## ScNaO₂ (space group P6₃/mmc, No. 194)
BEEF-vdW results
volume per atom: 12.2 Å^3/atom
experimental value: ScNaO2 (R-3m): volume 11.77 Å³/atom (diffraction)

## Ga₂Al₂P₂NSb (space group Pmm2, No. 25)
DFT-PBEsol results
volume per atom: 18.8 Å^3/atom

## Mg3Zn2Se5 (space group I-4m2), +2% uniaxial strain along [110]
LDA+U results
volume per atom: 23.6 Å^3/atom

## Ga₂BaO₄ (space group C2, No. 5)
DFT-HSE06 results
volume per atom: 15.9 Å^3/atom

## SnGe₂Te₃ (space group Cm, No. 8)
DFT-HSE06 results
volume per atom: 29.5 Å^3/atom

## CaLi₂SiSe₄ (space group I4̄, No. 82)
DFT (LDA) results
volume per atom: 24.7 Å^3/atom

## ZnCd₅Te₂S₂Se₂ (space group Cm, No. 8)
DFT-HSE06 results
volume per atom: 28.7 Å^3/atom

## Sn₂Rh (space group I4/mcm, No. 140)
AM05 results
volume per atom: 19.3 Å^3/atom
experimental value: volume 19.37 Å³/atom (diffraction)

## Nb₂ZrCN₂ (space group Imm2, No. 44)
DFT-r2SCAN results
volume per atom: 11.4 Å^3/atom

## TaNbSi2C4 (space group P3m1)
DFT (LDA) results
volume per atom: 12.0 Å^3/atom

## HfSnO4 (space group Cmmm), at 7.5 GPa
DFT-r2SCAN results
volume per atom: 11.9 Å^3/atom

## RuCo4Al5 (space group P4/mmm)
DFT-PBEsol results
volume per atom: 11.7 Å^3/atom

## Ga₅N₂As₃ (space group R3m, No. 160), at 3 GPa
PET-OMat-S (machine-learned potential) results
volume per atom: 18.0 Å^3/atom

## ordered Ti₂CS₀.₅Se₀.₅ (space group P6̄m2, No. 187)
DFT-HSE06 results
volume per atom: 12.7 Å^3/atom

## Hf2AlB6 (space group P6/mmm)
DFT-PBEsol results
volume per atom: 9.3 Å^3/atom

## AgMgCl₃ (space group P3̄1m, No. 162), +1.2% biaxial strain in the (11-20) plane
DFT (LDA) results
volume per atom: 20.9 Å^3/atom